hybrid DFT (HSE06) predicts that Ta8Pd (I4/mmm) (P = 3 GPa) has a computed electronic band gap of 0.00 eV.

hybrid DFT (HSE06) gives Au2C (P63/mmc) a formation energy of 1.59 eV per atom.

DFT-PBEsol predicts that Mg6GaAl (P4/mmm) has a resistivity ρ at 300 K of 7.0 uOhm cm.

r2SCAN+rVV10 gives BeHg2Te3 (P3m1) (remark: doubtful: the gap is so narrow that the bands may be inverted) a hole effective mass (harmonic mean over directions) of 0.071 m_0.

DFT-PBEsol predicts that Cs2TiSe3 (Cmcm) (-1% (010) biaxial strain) (remark: without LO-TO splitting) has a highest phonon wavenumber at q = 0 (without LO–TO splitting) of 351 cm^-1.

hybrid DFT (HSE06) gives NiAuIn (Imma) (under uniaxial strain of +3% in the [010] direction, other dimensions fixed) a computed electronic band gap of 0.00 eV.

DSH predicts that Te2Se (P63mc) (+3% uniaxial strain along [1-100], other dimensions held) has a computed smallest valence-to-conduction band gap at the same k-point of 0.856 eV.

hybrid DFT (HSE06) gives Mg2Sc (Fd-3m) a wavenumber of the lowest-lying optical phonon at the Brillouin zone centre (negative if imaginary) of 109.0 cm^-1.

PBEsol+D3(BJ)-ATM predicts that BaSr2CaTe4 (Cmmm) has a static εr of 11.6.

mBEEF gives Ba3HfSn2O9 (P-3m1) a formation energy of -2.88 eV per atom.

hybrid DFT (HSE06) predicts that Ag2Ga2Te3S (C2) has a formation energy of -0.44 eV per atom.

rev-vdW-DF2 gives Ba2LaPdO6 (Fm-3m) a density of states within about 0.2 eV of the Fermi energy of 0.896 states/eV per atom.

DFT (r2SCAN) gives Ba3FeBi2O9 (P-3m1) (P = 6 GPa) a computed electronic band gap of 0.00 eV.

optB86b-vdW predicts that CaMg3Ta2N6 (P1) (remark: doubtful) has a hole effective mass (harmonic mean over directions) of 2.220 m_0.

CHGNet 0.3.0 (machine-learned potential) predicts that BaNi2P2 (I4/mmm) (+1.2% biaxial strain in the (001) plane) has an energy difference ΔE with respect to the unstrained lattice of 0.854 meV/atom and a mean biaxial stress (tension positive) of 0.486 GPa.

DFT-PBEsol predicts that Sr2Ge (Fm-3m) (remark: doubtful: the gap is so narrow that the bands may be inverted) has a hole effective mass (harmonic mean over directions) of 0.485 m_0.

PET-MAD-S 1.6+D3(BJ) (machine-learned potential) predicts that AuCuGa2Te2Se2 (C2) has a volume of 25.3 Å³/atom.

PET-MAD-S 1.6+D3(BJ) (machine-learned potential) gives CsRbAuCl (F-43m) a volume of 34.4 Å³/atom.

DFT (r2SCAN) gives Mg3Sc2Os (P4/mmm) a density of states within about 0.2 eV of the Fermi energy of 0.374 states/eV per atom.

DFT (LDA) gives Ba2ZnO2ClBr (I4mm) (remark: doubtful: it includes the strain energy of another functional's geometry) a formation energy of -2.50 eV per atom.

DFT (r2SCAN) gives VZn3Cu2 (P4/mmm) a formation energy of -0.08 eV per atom.

PBEsol+DMFT predicts that HfW2VC4 (P4/mmm) has a maximum dynamically screened moment of a d shell in the paramagnetic state of 0.319 Bohr magnetons, a max. instantaneous d moment of 1.816 Bohr magnetons and a quasiparticle mass renormalisation of 1.162.

PET-MAD-S 1.6 (machine-learned potential) gives BaZnSnSi2 (I-4m2) a volume of 23.4 Å³/atom.

GW (G0W0@r2SCAN) gives Ga5P3AsSb (R3m) a computed electronic band gap of 0.82 eV.

RS-DDH predicts that HfSSe (Pmn2_1) has a computed electronic band gap of 1.51 eV.

r2SCAN+SOC gives TaTiSi2As2 (P4mm) a formation energy of -0.62 eV per atom.

DFT-PBEsol gives K2LaYO4 (P2/m) a volume of 17.0 Å³/atom.

SevenNet-l3i5+D3(BJ) (machine-learned potential) gives TeSeO4 (C222_1) a formation energy of -0.87 eV per atom.

In the lab, PbO2 (P42/mnm) shows a volume of 13.88 Å³/atom (diffraction). r2SCAN+D3(BJ) gives PbO2 (I4_1/amd) a volume of 16.1 Å³/atom.

SOGGA predicts that CuAu2Ag6Sn3 (C2/m) has a density of states within about 0.4 eV of the Fermi energy of 0.303 states/eV per atom.

DFT (r2SCAN) predicts that AuAgCuZn (F-43m) has a resistivity ρ at 300 K of 5.5 uOhm cm.

DFT-PBEsol predicts that YCd (R-3m) has a compression modulus of 64 GPa.